DFT results

| Crystal | Space group | System | Method | Remark | Result | measured |
|---|---|---|---|---|---|---|
| PdSnF6 | R-3 | - | r2SCAN | - | reaction energy for F2 evolution 4.70 eV per molecule; mass of F2 liberated in step 1 per unit mass of starting material 11.2 % | - |
| Cs2Hf2O5 | Fddd | - | PBE | - | magnetic moment per atom 0.00 μB per atom | - |
| FeAsO4 | I41md | - | r2SCAN | - | calculated density 5.50 g/cm^3; formation energy ΔEcp relative to the most competing phases 64 meV per atom; energy of cohesion 4.54 eV per atom | FeAsO4 (monoclinic, P21/c): density 4.32 g/cm³ (single crystal, specific gravity) |
| ordered UAs0.5P0.5 | R-3m | - | r2SCAN+rVV10 | - | calculated density 10.16 g/cm^3; formation energy ΔEcp relative to the most competing phases 2 meV per atom; energy of cohesion 5.87 eV per atom; N(EF) 0.61 per eV per atom | - |
| MgSn(OH)6 | P1 | - | PBEsol | - | calculated smallest valence-to-conduction band separation at the same k-point 3.87 eV | MgSn(OH)6 (cubic perovskite-type hydroxide, Pn-3): band gap 4.09 eV (powder, 300 K, UV-Vis diffuse reflectance) |
| zirconium nitride iodide | R-3m | - | rev-vdW-DF2 | - | magnetic moment per atom 0.00 μB per atom | - |
| VO(PO4) | P-1 | - | r2SCAN+rVV10 | - | G-modulus 46.2 GPa; Young's modulus E 110 GPa | - |
| KLiS2O7 | P1 | gap: HSE06, wavelength: 589, thickness: 500 | r2SCAN with independent particles and HSE06's gap | - | spread in the absorption edge across light polarizations 0.09 eV; absorption coefficient at 589 nm 0.00 per μm; independent-particle electronic dielectric constant 2.27; Abbe number 80.8 | - |
| Ba2YGaO5 | Imma | - | r2SCAN | - | formation energy per atom -3.01 eV per atom | - |
| beryllium chloride | P-4m2 | - | the learned potential PET-MAD, at its own relaxed structure and not DFT's | - | MLFF-relaxed volume 32.21 Å^3/atom; MLIP formation energy of the MLIP-relaxed structure -1.630 eV per atom; distance to the convex hull for the structure optimised solely with a machine-learnt potential 22 meV per atom | - |
| HfMnCo2H | Immm | - | r2SCAN | - | calculated density 9.99 g/cm^3; energy of cohesion 4.59 eV per atom; N(EF) 0.24 per eV per atom | - |
| CuNiO(PO4) | C2/m | - | r2SCAN | - | formation energy per atom -1.56 eV per atom | - |
| Co3TiSe4 | P-4 | - | r2SCAN+rVV10 | - | formation energy per atom -0.54 eV per atom | - |
| CoMoCl6 | P1 | - | r2SCAN+U+rVV10 | the magnetic order is undecided | magnetic moment per atom 0.12 μB per atom | - |
| germanium ditelluride | Pc | - | r2SCAN+D4 | - | magnetic moment per atom 0.00 μB per atom | - |
| ordered Na0.5Li0.5F | Fd-3m | - | r2SCAN | - | formation energy per atom -3.04 eV per atom | - |
| CePtGe | I4_1md | - | r2SCAN | the magnetic order is undecided | magnetic moment per atom 0.32 μB per atom | - |
| Na3WCl6 | P-31c | - | r2SCAN | - | maximum local moment m_max 1.83 μ_B; saturation magnetisation μ_0M_s 0.00 T; energy of the lowest non-ferromagnetic order relative to the ferromagnetic state -1 meV per magnetic atom | - |
| SrFeO3 | R-3m | - | r2SCAN | - | magnetic moment per atom 0.60 μB per atom | SrFeO3 (Pm-3m): saturation moment per atom 0.7 μB (in a saturating field, 4 K, pulsed-field magnetization along [111]) |
| Ra2LuNbO6 | Fm-3m | - | r2SCAN | - | magnetic moment per atom 0.00 μB per atom | - |
| Ho3NSe3 | C2/c | - | r2SCAN | - | mean atomic volume 23.9 Å^3/atom | - |
| rhombohedral barium titanium oxide | R3m | - | PBE | - | calculated density 5.79 g/cm^3; formation energy ΔEcp relative to the most competing phases -25 meV per atom; energy of cohesion 6.41 eV per atom | BaTiO3 (P4mm): density 6 g/cm³ (300 K) |
| NaFeO3 | Fd-3m | - | r2SCAN+U | - | calculated density 3.73 g/cm^3 | - |
| LaOs2Be2 | I4/mmm | - | r2SCAN+rVV10 | - | mean atomic volume 16.7 Å^3/atom | - |